DFT results

- platinum cobalt silicide PtCoSi (space group F$\bar{4}$3m): DFT-PBE formation energy -0.54 eV/atom
- TaAg intermetallic (space group P4/nmm): optB88-vdW average volume per atom 18.1 Å^3/atom
- titanium niobium vanadium nitride Ti$_{2}$Nb$_{3}$VN$_{6}$ (space group P3m1): rev-vdW-DF2 average DOS within approximately ±0.4 eV of the Fermi level 0.502 states/eV per atom
- ScNbO4 (space group Cmmm), +1.5% uniaxial strain along [100], other dimensions held: MACE-MPA-0 (machine-learned potential) (remark: without LO-TO splitting) ω$_{max}$(Γ) 721 cm^-1
- zincblende FeN: DFT-r2SCAN average volume per atom 9.2 Å^3/atom; vs experiment: volume = 9.99 Å³/atom (diffraction)
- strontium zirconium ruthenium oxide Sr$_{2}$ZrRuO$_{6}$ (space group C2/m), +3% uniaxial strain along [100]: RPBE total magnetic moment per atom 0.20 Bohr magnetons per atom
- 4H-ZnS (space group P6$_{3}$mc): SCAN (remark: doubtful: it includes the strain energy of another functional's geometry) formation energy -0.95 eV/atom; vs experiment: ZnS (sphalerite, F-43m): formation enthalpy = -206 kJ/mol (298 K)
- ZnGa$_{6}$SiN$_{8}$ (space group P$\bar{4}$2m): mBJ (remark: doubtful) hole conductivity effective mass (directional harmonic mean) 1.264 m_e
- magnesium cadmium zinc oxide MgCdZnO$_{3}$ (space group P3m1): DFT-PBEsol (remark: without LO-TO splitting) ω$_{max}$(Γ) 608 cm^-1
- tantalum sulfide TaS$_{2}$, ultrathin sheet: DFT-r2SCAN wavenumber of the lowest-lying optical phonon at the Brillouin zone centre (negative if imaginary) 225.8 cm^-1
- monoclinic GaAlO$_{3}$ (space group C2/m), +0.8% uniaxial strain along [100]: PBE+D3(BJ) calculated band gap E$_{g}$ 3.36 eV; vs experiment: GaAlO3 (alloy, R-3c): band gap = 6.45 eV (film, XPS energy-loss onset)
- indium tungsten oxide In$_{6}$WO$_{12}$ (space group R$\bar{3}$), +4.5% biaxial strain in the (0001) plane: DFT-PBEsol (remark: doubtful) E$_{strain}$ 33.76 meV atom⁻¹
- GaB$_{3}$P$_{4}$ (space group P$\bar{4}$3m): PET-OMAD-S (machine-learned potential) hardness (Vickers, empirical estimate) 14.32 GPa, v$_{L}$ (polycrystal) 8.683 km/s, S-wave velocity of the polycrystalline material 5.219 km/s, Debye temperature from elastic constants 722.2 K
- Ti2TaCo6Al3 (space group Pmm2), +0.5% biaxial strain in the (001) plane: DFT-PBEsol average DOS within approximately ±0.4 eV of the Fermi level 0.746 states/eV per atom, spin polarization around the Fermi energy -0.44 %, largest on-site spin moment 0.276 Bohr magnetons, E$_{strain}$ 0.603 meV atom⁻¹, average in-plane stress (tensile positive) 1.279 GPa
- PdMg$_{2}$Zn intermetallic (space group P4/mmm): revPBE formation energy -0.41 eV/atom
- HfTiSe3Te (space group P21/m): revPBE average DOS within approximately ±0.4 eV of the Fermi level 0.321 states/eV per atom